{"compound": "Co6ZrYB4", "space_group": "Pmmm, orthorhombic", "method": "r²SCAN", "cell volume per atom [Å3/atom]": 10.5}
{"compound": "Bi2Ca3O", "space_group": "Cmcm, orthorhombic", "system": "(0 2 1) slab", "method": "r²SCAN+rVV10", "work function Φ [eV]": 3.94}
{"compound": "Mg2C3", "space_group": "C2/m, monoclinic", "method": "HSE", "computed direct gap E_g^dir [eV]": 3.10}
{"compound": "Mg2GeSiN4", "space_group": "Pc", "method": "derived from DFT (r²SCAN)", "r2SCAN mean-field band gap underlying one-shot GW [eV]": 4.10}
{"compound": "BaB4S7", "space_group": "Pmn21", "method": "HSE", "cell volume per atom [Å3/atom]": 16.6}
{"compound": "Cd3Mg2TeS4", "space_group": "Cmc2_1, orthorhombic", "method": "r²SCAN", "K_0 [GPa]": 54}
{"compound": "Ce3As2N2", "space_group": "C2/m, monoclinic", "method": "r²SCAN", "K_0 [GPa]": 92}
{"compound": "ZrMoN2", "space_group": "Pnma", "system": "(212) surface", "method": "r²SCAN", "work function Φ [eV]": 3.41}
{"compound": "V2BaO6", "space_group": "C222, orthorhombic", "method": "G0W0@r²SCAN (with r²SCAN's spin-orbit coupling added)", "computed E_g^dir (G0W0+SOC) [eV]": 5.16, "computed difference between the direct and fundamental band gaps (G0W0+SOC) [eV]": 0.06}
{"compound": "Zr2Si", "space_group": "I4/mcm", "method": "the RPA on formation and cohesion (on r²SCAN's orbitals)", "RPA cohesive energy [eV per atom]": 6.25}
{"compound": "Al3Zr2", "space_group": "Fdd2, orthorhombic", "method": "r²SCAN", "K_0 [GPa]": 115}
{"compound": "Hf2MoSi2", "space_group": "P4/mbm", "system": "(310) surface", "method": "r²SCAN", "work function Φ [eV]": 4.33}
{"compound": "Mg3BN3", "space_group": "P63cm", "observed": "Mg3BN3 (P63/mmc): volume = 12.46 Å³/atom (diffraction)", "method": "r²SCAN", "cell volume per atom [Å3/atom]": 12.4}
{"compound": "MnSe2O5", "space_group": "C2/c, monoclinic", "observed": "MnSe2O5 (ZnSe2O5 type, Pbcn): density = 4.2 g/cm³ (single crystal)", "method": "r²SCAN+U", "crystal density [g/cm3]": 4.27, "energy above the lowest-energy combination of other phases [meV per atom]": -18}
{"compound": "Co6Si2B", "space_group": "P-62m, hexagonal", "method": "r²SCAN+DMFT at 600 K with a fixed double counting, paramagnetic", "energy gap from paramagnetic DMFT [eV]": 0.0, "maximum instantaneous local moment along a single axis (DMFT) [Bohr magnetons]": 1.42, "largest screened local moment along one axis from paramagnetic DMFT [Bohr magnetons]": 0.38}
{"compound": "Nb3Zn3N", "space_group": "Fd-3m", "method": "r²SCAN", "cell volume per atom [Å3/atom]": 14.0}
{"compound": "Ru8Zn2Bi6O27", "space_group": "C2, monoclinic", "system": "double counting: fixed, bands: r2scan, kelvin: 600", "method": "r²SCAN+DMFT at 600 K with a fixed double counting", "smaller of the magnetic-ion shares of the valence and conduction band edge states in DMFT, taken as 0 when no gap exists or a wide band sets it [%]": 0.00}
{"compound": "HfBa2O4", "space_group": "I4/mmm, tetragonal", "method": "TASK", "computed smallest vertical gap minus fundamental gap at the TASK level [eV]": 0.16}
{"compound": "NiMgGe", "space_group": "Pnma, orthorhombic", "system": "(3 0 1) slab, ISPIN = 1", "method": "r²SCAN", "work function Φ [eV]": 4.08}
{"compound": "Co3Fe5", "space_group": "Im-3m, cubic", "method": "r²SCAN", "formation enthalpy [eV per atom]": -0.18}
{"compound": "Li4Ni3Co(PO4)4", "space_group": "Pm", "method": "a learned potential, at 300 K with vibrations, on a structure that the potential relaxed and DFT didn't", "mean atomic volume at T = 300 K from a machine-learned force field with lattice vibrations [Å3/atom]": 9.89}
{"compound": "Na3LaO3", "space_group": "Pm-3m", "system": "(310) surface", "method": "r²SCAN", "γ_surf [J/m2]": 0.73}
{"compound": "ZrTi2", "space_group": "P6/mmm", "method": "r²SCAN+DMFT at 600 K with a fixed double counting", "smaller of the magnetic-ion shares of the valence and conduction band edge states in DMFT, taken as 0 when no gap exists or a wide band sets it [%]": 0.00}
{"compound": "RhFeS4", "space_group": "P2_1/c, monoclinic", "system": "(0 0 1) slab", "method": "r²SCAN", "valence band maximum below the vacuum level [eV]": 4.90}
{"compound": "Mg2BaP2", "space_group": "P-3m1, trigonal", "method": "r²SCAN", "shear elastic modulus [GPa]": 41, "Young's modulus [GPa]": 98}
{"compound": "Cs2Pb2O3", "space_group": "I213", "method": "HSE", "computed E_g [eV]": 2.46}
{"compound": "HgCu2Nd2", "space_group": "Cmmm, orthorhombic", "method": "r²SCAN", "shear elastic modulus [GPa]": 18, "Young's modulus [GPa]": 51}
{"compound": "Ca4Fe9O17", "space_group": "P1", "method": "r²SCAN+U", "K_0 [GPa]": 145}
{"compound": "paraelectric NbLiO3", "observed": "NbLiO3 (hexagonal, R3c): formation enthalpy = -1365.2 kJ/mol (298 K)", "method": "r²SCAN", "formation enthalpy [eV per atom]": -2.76}
{"compound": "Zr2NiAl3", "space_group": "R-3m", "system": "(21-31) surface", "method": "r²SCAN", "γ_surf [J/m2]": 2.04}
{"compound": "Al5Ni2La", "space_group": "Immm, orthorhombic", "method": "r²SCAN+DMFT at 600 K with a fixed double counting, paramagnetic", "energy gap from paramagnetic DMFT [eV]": 0.0, "DMFT mass renormalization": 1.10, "γ_DMFT per f.u. [mJ/(mol K²)]": 6.3, "maximum instantaneous local moment along a single axis (DMFT) [Bohr magnetons]": 0.91, "largest screened local moment along one axis from paramagnetic DMFT [Bohr magnetons]": 0.00}
{"compound": "zinc-blende AlP", "space_group": "F-43m, cubic", "method": "diffusion Monte Carlo on cohesion (with LDA's fixed nodes, against r²SCAN)", "DMC correction to the cohesive energy [eV per atom]": 0.00}